K2MgH4 [I4/mmm]; HSE06+D3; formation enthalpy -0.37 eV atom⁻¹
CaTe₂ [Pa3̄]; r2SCAN+rVV10; formation enthalpy -1.20 eV atom⁻¹
Li2IrAu [Imm2]; r2SCAN meta-GGA; formation enthalpy -0.23 eV atom⁻¹
RhBe [Pm3̄m]; r2SCAN meta-GGA; formation enthalpy -0.63 eV atom⁻¹
NaSrSb [Pnma]; HSE06+D3; formation enthalpy -1.01 eV atom⁻¹
CuAs₂Cl [R3m]; r2SCAN meta-GGA; formation enthalpy -0.35 eV atom⁻¹
Na₂₀Sr₆P₃ [P3̄]; r2SCAN meta-GGA; formation enthalpy -0.32 eV atom⁻¹
NaAg₃Se₂ [P3̄m1]; r2SCAN meta-GGA; formation enthalpy -0.35 eV atom⁻¹
calcium iodate (Ca(IO₃)₂) [P2₁]; r2SCAN meta-GGA; formation enthalpy -1.10 eV atom⁻¹ [lab value: Ca(IO3)2 (P21/c): formation enthalpy -239.6 kcal/mol (298 K)]
Cs₃RhCl₂F₄ [I4/m]; r2SCAN+rVV10; formation enthalpy -2.32 eV atom⁻¹
ThSi2-type barium digermanide [I4₁/amd]; r2SCAN meta-GGA; formation enthalpy -0.58 eV atom⁻¹
LaReRuSi₂ [I4̄m2]; r2SCAN meta-GGA; formation enthalpy -0.67 eV atom⁻¹
KSb [P21/c]; r2SCAN+rVV10; formation enthalpy -0.57 eV atom⁻¹ [lab value: formation enthalpy -82.42 kJ/mol, or -0.4271 eV/atom (298.15 K, National Bureau of Standards selected value)]
Be2VN3 [Pna21]; r2SCAN meta-GGA; formation enthalpy -1.08 eV atom⁻¹
PbTeCl4 [I4/m]; r2SCAN+rVV10; formation enthalpy -0.90 eV atom⁻¹
Hf₂Nb₄Pt [I4/mmm]; r2SCAN meta-GGA; formation enthalpy -0.35 eV atom⁻¹
Mg₂SnS₄ [I4/mmm]; DFT-LDA; formation enthalpy -0.94 eV atom⁻¹
Pb₃TiO₆ [P4bm]; DFT (PBEsol); formation enthalpy -1.65 eV atom⁻¹
MgNb2B6 [P6/mmm]; r2SCAN meta-GGA; formation enthalpy -0.60 eV atom⁻¹
La₄O₄TeS [P4/mmm]; r2SCAN+rVV10; formation enthalpy -3.37 eV atom⁻¹
Sc₂NbC₂ [P3m1]; r2SCAN+rVV10; formation enthalpy -0.70 eV atom⁻¹
Ag3O [P63/mcm]; r2SCAN meta-GGA; formation enthalpy 0.06 eV atom⁻¹
Pb₂CdO₂I₂ [C2/m]; r2SCAN+rVV10; formation enthalpy -1.10 eV atom⁻¹
SrAsH [R3m]; r2SCAN meta-GGA; formation enthalpy -0.88 eV atom⁻¹